First-principles data

Task: estimate the GGA-PBE result for ZnPbSeTe (P3m1).
Answer: calculated direct gap Eg,dir 1.409 eV

Q: What does GGA-PBE give for CaTe (P63/mmc)?
A: The calculated direct gap Eg,dir is 2.464 eV.

Q: What does HSE06@PBE give for Sr3Hf2ZrO9 (P4/mmm)?
A: The calculated direct gap Eg,dir is 5.713 eV.

Task: estimate the revPBE+D3(BJ) result for SnSSe (P3m1) (-1.6% equibiaxial strain in (0001)).
Answer: calculated direct gap Eg,dir 0.755 eV

Q: What does GGA-PBEsol give for V4SrCs2O12 (P4/mmm) (-1.5% strain applied along the [001] axis)?
A: The calculated direct gap Eg,dir is 2.591 eV.

Task: estimate the GW (G₀W₀@PBE) result for Sb2SSeTe (R3m) (-0.75% equibiaxial strain in (0001)) (remark: doubtful: the step to a band edge, which was taken from another method's bands, may not hold here).
Answer: calculated direct gap Eg,dir 0.315 eV

Q: What does HSE06@PBE give for NaLuS2 (R-3m) (+2.4% shear strain between [1-100] and [11-20])?
A: The calculated direct gap Eg,dir is 4.335 eV.

Q: What does PBE0@PBE give for Mg3Cd3S4Se2 (Cm)?
A: The calculated direct gap Eg,dir is 2.182 eV.

Task: estimate the WC result for tetragonal SiS2 (I-42d).
Answer: calculated direct gap Eg,dir 2.974 eV

Q: What does HSE06@PBE give for a two-dimensional crystal of HfSSe (uniaxial Δa/a0 = +3.2% at fixed transverse dimensions, with a the shortest lattice vector)?
A: The calculated direct gap Eg,dir is 2.399 eV.

Q: What does PBEsol0 give for WMoO6 (P4mm)?
A: The calculated direct gap Eg,dir is 1.863 eV.

Q: What does GGA-PBE give for beta-Li3AsO4 (+1% equibiaxial strain in (001))?
A: The calculated direct gap Eg,dir is 4.253 eV.

Task: estimate the HSE06@PBE result for wurtzite AlN (P63mc) (ε = +3.6% along [11-20], all other strain components zero).
Answer: calculated direct gap Eg,dir 4.950 eV
When unstrained AlN (2H wurtzite, P63mc) is measured, the band gap is 6.3 eV (direct).

Q: What does GGA-PBEsol give for ordered Zr0.5Ti0.5O2 (Pmn21) (ε = +3% along [100], all other strain components zero)?
A: The calculated direct gap Eg,dir is 3.112 eV.
As measured, unstrained Zr0.5Ti0.5O2 (alloy, Pbcn) has a band gap of 3.65 eV (diffuse reflectance at room temperature).

Task: estimate the GW (G₀W₀@PBE) result for AlInO3 (R3c).
Answer: calculated direct gap Eg,dir 4.159 eV

Task: estimate the GW (G₀W₀@PBE) result for SiC (P3m1) (+2% strain applied along the [0001] axis).
Answer: calculated direct gap Eg,dir 3.787 eV
Measurements on unstrained SiC (cubic, F-43m) find a smallest direct gap of 6.0 eV (300 K).

Q: What does r²SCAN+D3(BJ) give for ordered ZnS0.5Se0.5 (P3m1) (under an applied pressure of 2 GPa)?
A: The calculated direct gap Eg,dir is 2.183 eV.

Q: What does GGA-PBE give for CuPt-ordered Ga0.5Al0.5As?
A: The calculated direct gap Eg,dir is 0.668 eV.

Task: estimate the HSE06@PBE result for SnZrPb2O6 (P4/mmm).
Answer: calculated direct gap Eg,dir 3.573 eV

Q: What does GW (G₀W₀@PBE) give for cubic perovskite TiPbO3?
A: The calculated direct gap Eg,dir is 2.839 eV.

Task: estimate the HSE06@PBE result for Sn2PbBaO6 (Amm2) (-1.6% equibiaxial strain in (001)).
Answer: calculated direct gap Eg,dir 3.133 eV

Q: What does r²SCAN give for CuAu-I ordered GaInAs2 (P-4m2) (+0.5% biaxial strain in the (001) plane)?
A: The calculated direct gap Eg,dir is 0.272 eV.
Experiment gives Ga0.5In0.5As (alloy, F-43m) a band gap of 0.72 eV (polycrystal, 300 K, direct, n = 5e16 to 2.5e18 cm-3, photoconductivity).

Task: estimate the HSE06@PBE result for AlInGa2S6 (R3) (+3.6% shear strain between [0001] and [1-100]).
Answer: calculated direct gap Eg,dir 2.066 eV

Task: estimate the GGA-PBE result for a two-dimensional crystal of MoTe2.
Answer: calculated direct gap Eg,dir 1.083 eV

Task: estimate the r²SCAN result for ordered AlSb0.5As0.5 (P-4m2).
Answer: calculated direct gap Eg,dir 1.053 eV

Q: What does HSE give for SnTiPb2O6 (P4mm)?
A: The calculated direct gap Eg,dir is 3.342 eV.

Q: What does HSEsol give for Zn2MgO3 (P-3m1) (under an applied pressure of 3 GPa)?
A: The calculated direct gap Eg,dir is 3.502 eV.
In the lab, Zn2MgO3 (alloy, P63mc) shows a band gap of 3.99 eV (film, optical transmission).

Q: What does DFT-LDA give for Hf2PbBaO6 (P4/mmm) (under an applied pressure of 10 GPa)?
A: The calculated direct gap Eg,dir is 3.700 eV.

Q: What does DFT-LDA give for AgLi4Cl5 (R-3m) (-1% strain applied along the [11-20] axis)?
A: The calculated direct gap Eg,dir is 3.596 eV.

Task: estimate the HSE06@PBE result for β-GaN (under an applied pressure of 3 GPa).
Answer: calculated direct gap Eg,dir 2.883 eV
Measurements on GaN (cubic, F-43m) at ambient pressure find a band gap of 3.3 eV.

Q: What does GGA-PBE give for a two-dimensional crystal of YCl3?
A: The calculated direct gap Eg,dir is 5.122 eV.

Q: What does HSE06@PBE give for Zn8S7Se (P3m1) (at 5 GPa)?
A: The calculated direct gap Eg,dir is 2.997 eV.